DFT results

Formula & Space group & Case & Theory & Remark & Result & observed \\
\hline
CdHg$_{4}$S$_{5}$ & C2, No. 5 & - & r²SCAN & - & enthalpy of formation -0.33 eV atom⁻¹ & - \\
Sr3Co2O5Cl2 & I4/mmm & - & r²SCAN & - & current spin polarization along the optimal direction 0.0 %; maximal altermagnetic spin-splitting energy 0.00 eV; average altermagnetic (AM) splitting of opposite-spin bands 0.000 eV & - \\
CaGa2S4 & I-4 & - & vdW-DF3-opt2 & - & volume per atom 22.4 Å³ per atom & CaGa2S4 (P21/c): volume = 22.55 Å³/atom (270 K, diffraction) \\
MnCuF$_{4}$ & Cc, No. 9 & - & r²SCAN & - & current spin polarization along the optimal direction 0.0 %; maximal altermagnetic spin-splitting energy 0.00 eV; average altermagnetic (AM) splitting of opposite-spin bands 0.000 eV; E(lowest non-altermagnetic order) − E(lowest altermagnetic order) -6.1 meV per magnetic atom & - \\
Ra$_{2}$Tl$_{2}$O$_{5}$ & Ima2, No. 46 & - & r²SCAN & the crystal is unstable & energy required to liberate one O$_{2}$ molecule 2.79 eV per molecule & - \\
IrK$_{2}$H$_{6}$ & Fm$\bar{3}$m, No. 225 & - & r²SCAN & - & calculated band gap E$_{g}$ 0.75 eV & - \\
BiCaCs & P6$_{3}$/mmc, No. 194 & - & r²SCAN & - & enthalpy of formation -0.70 eV atom⁻¹ & - \\
Zr$_{8}$B$_{3}$ & I4/mmm, No. 139 & - & r²SCAN & - & enthalpy of formation -0.20 eV atom⁻¹ & - \\
PbKIF$_{2}$ & I4mm, No. 107 & compare: structure & PBEsol & - & V$_{PBEsol}$ 24.19 Å³ per atom; formation energy calculated with the PBEsol functional -2.022 eV atom⁻¹ & - \\
Rh$_{3}$ScB & Pm$\bar{3}$m, No. 221 & - & r²SCAN & - & volume per atom 13.7 Å³ per atom & volume = 13.56 Å³/atom (diffraction) \\
CrV2O6 & Pc & - & r²SCAN & - & volume per atom 9.9 Å³ per atom & - \\
PbVO3 & P4mm & - & r2SCAN+U & - & mass per unit volume 7.42 g cm⁻³; formation energy ΔE$_{cp}$ relative to the most competing phases 4 meV per atom & - \\
RhFe$_{2}$B & Cmcm, No. 63 & - & r²SCAN & the magnetic order is undecided & net magnetization 0.00 μ_B/atom & - \\
Cs3Fe2Cl9 & P-3m1 & - & r2SCAN+U+rVV10 fit to orders & - & spin-wave bandwidth from exchange constants fitted to magnetic orderings 21 meV; Curie–Weiss temperature Θ$_{CW}$ from exchange parameters fitted to magnetic orderings -279 K; magnon speed from a fit to the energies of magnetic configurations 9.1 km/s & - \\
MoEu$_{2}$O$_{4}$S$_{2}$ & I$\bar{4}$2m, No. 121 & - & the free ion's multiplets & - & effective magnetic moment of the free f ion at 300 K 3.1 Bohr magnetons & - \\
PbThF6 & P31c & - & r2SCAN+rVV10 & - & volume per atom 16.0 Å³ per atom & - \\
Li2ZnV3O8 & R3 & element: Li & r2SCAN+U & - & average lithium binding energy E$_{b}$ 3.41 eV atom⁻¹; average voltage for full Li extraction 3.41 V; volume change upon lithium uptake relative to the lithium-free structure 6.8 %; energy of the fully Li-extracted structure relative to competing phases 86 meV per atom; energy above hull after full Li removal 86 meV per atom & - \\
sodium yttrium oxide (NaYO$_{2}$) & R$\bar{3}$m, No. 166 & - & PBE & - & mass per unit volume 4.22 g cm⁻³; formation energy ΔE$_{cp}$ relative to the most competing phases -106 meV per atom; E$_{coh}$ per atom 5.67 eV atom⁻¹ & - \\
FeClF$_{2}$ & P4$_{2}$/mnm, No. 136 & - & r²SCAN & - & net magnetization 0.00 μ_B/atom & - \\
SrAuO2I & Cmcm & - & HSE06 & - & calculated band gap E$_{g}$ 2.51 eV & - \\
potassium tellurite (K$_{2}$TeO$_{3}$) & P$\bar{3}$, No. 147 & - & PBE & - & enthalpy of formation -1.50 eV atom⁻¹ & - \\
defect chalcopyrite zinc aluminum telluride & - & - & r²SCAN & - & high-frequency dielectric constant ε$_{∞}$ (r2SCAN) 7.38 & - \\
CsRbI2 & R-3m & - & HSE06 & - & enthalpy of formation -1.67 eV atom⁻¹ & - \\
BiK$_{2}$Cl$_{6}$ & P2$_{1}$/c, No. 14 & - & r²SCAN & - & max. atomic moment 0.13 Bohr magnetons & - \\
Ti$_{3}$La$_{2}$O$_{9}$ & P4/mmm, No. 123 & - & r2SCAN+U & - & net magnetization 0.00 μ_B/atom & - \\
stannite copper manganese tin selenide & - & - & r²SCAN & - & enthalpy of formation -0.49 eV atom⁻¹ & - \\
AuLiCl$_{2}$ & R$\bar{3}$m, No. 166 & - & r2SCANh & - & calculated band gap E$_{g}$ 3.91 eV & - \\
MnLiF$_{4}$ & R3, No. 146 & - & r2SCAN+U & - & mass per unit volume 2.45 g cm⁻³; formation energy ΔE$_{cp}$ relative to the most competing phases 229 meV per atom & - \\
ScCrF5 & C2/c & - & r2SCAN+U & - & enthalpy of formation -3.57 eV atom⁻¹ & - \\
D019 PtCo$_{3}$ & - & - & r²SCAN & - & mass per unit volume 12.88 g cm⁻³; formation energy ΔE$_{cp}$ relative to the most competing phases -49 meV per atom; E$_{coh}$ per atom 5.08 eV atom⁻¹; electronic DOS g(E$_{F}$) 0.49 per eV per atom & - \\
MoPbRa$_{2}$O$_{6}$ & I4/m, No. 87 & - & HSE06 & - & calculated smallest direct band-gap energy E$_{g}$,dir 2.36 eV & - \\
Mn$_{4}$NaHO$_{4}$ & I$\bar{4}$, No. 82 & - & HSE06 & - & calculated band gap E$_{g}$ 3.41 eV & - \\